First-principles data

When LiTiV2O6 [Cm] is calculated with PBE+U, the max. atomic spin moment ms is 1.677 μB.
When HgMn₂Te₃ [I-4m2] (spins ferromagnetic) is calculated with DFT (PBEsol), the max. atomic spin moment ms is 4.225 μB.
We ran HSE06 hybrid DFT on MnMgTe₂ [P-4m2] (remark: not the ground state) and found that its max. atomic spin moment ms is 4.478 μB.
When NiCO3 [R-3c] (spins ferromagnetic) is calculated with WC, the max. atomic spin moment ms is 1.595 μB. As measured, NiCO3 (R-3c) has an ordered moment of 1.9 μB (for Ni, at 4.5 K, by neutron diffraction, on a powder).
When Sn₂VS₅Se [P3m1] (-1.6% uniaxial strain along [1-100]) is calculated with HSEsol, the max. atomic spin moment ms is 1.452 μB.
We ran r2SCAN meta-GGA on Rb3Co2F9 [P63/mmc] and found that its max. atomic spin moment ms is 3.190 μB.
We ran DFT (PBE) on Cr₄HfSc [P-3m1] and found that its max. atomic spin moment ms is 0.000 μB.
When a sheet of NiRuF₆ is calculated with DFT (PBE) (remark: not the ground state), the max. atomic spin moment ms is 1.670 μB.
We ran DFT (PBE) on MgTiCl3 [Cmcm] and found that its max. atomic spin moment ms is 2.097 μB.
When a sheet of VSeTe is calculated with DFT (PBEsol), the max. atomic spin moment ms is 1.003 μB.
When TaTiO4 [P-421m] (on the lattice of TaNbO4) is calculated with DFT-LDA, the max. atomic spin moment ms is 0.000 μB.
When CuMnTiAs [I4₁/amd] is calculated with DFT (PBE), the max. atomic spin moment ms is 2.900 μB.